NaTi2O3 (P-3m1) | DFT-r2SCAN | volume per atom: 10 Å³/atom
Ag2PbBr4 (Cmmm) | DFT-r2SCAN | volume per atom: 29 Å³/atom
CaAuSb (P63/mmc) | r2SCAN+rVV10 | volume per atom: 25 Å³/atom; vs experiment: volume 23.85 Å³/atom (diffraction)
orthorhombic Sn(NH₃)₂Br₂ (No. 42) | r2SCAN+rVV10 | volume per atom: 15 Å³/atom
monoclinic BeSi₂CN₂ (No. 8) | DFT-r2SCAN | volume per atom: 9 Å³/atom
monoclinic TaO₂(OCN) (No. 4) | DFT-r2SCAN | volume per atom: 15 Å³/atom
monoclinic IrBr₃ (No. 12) | r2SCAN+rVV10 | volume per atom: 26 Å³/atom; vs experiment: volume 25.96 Å³/atom (diffraction)
rhombohedral LiGa₂SbO₆ (No. 146) | DFT-r2SCAN | volume per atom: 10 Å³/atom
tetragonal ordered MgCuGe₀.₅Si₀.₅ (No. 99) | DFT-r2SCAN | volume per atom: 16 Å³/atom
hexagonal SrHgBi (No. 186) | DFT-HSE06 | volume per atom: 33 Å³/atom
tetragonal La₃Pt₈ (No. 115) | DFT-r2SCAN | volume per atom: 21 Å³/atom
hexagonal SrNiO3 (P63/mmc) | DFT-r2SCAN | volume per atom: 12 Å³/atom
monoclinic NdTaO₄ (No. 4) | DFT-r2SCAN | volume per atom: 13 Å³/atom; vs experiment: NdTaO4 (C2/c): volume 13.06 Å³/atom (diffraction)
NaZnP (P63/mmc) | r2SCAN+rVV10 | volume per atom: 20 Å³/atom
trigonal PdTe₃Se₂ (No. 164) | r2SCAN+rVV10 | volume per atom: 26 Å³/atom
monoclinic Pt₄SbTe₃ (No. 6) | r2SCAN+rVV10 | volume per atom: 23 Å³/atom